According to DFT (PBEsol), fluorite cadmium difluoride has a volume of 13.1 A^3/atom. In the lab, CdF2 (Fm-3m) shows a volume of 13.03 Å³/atom (diffraction).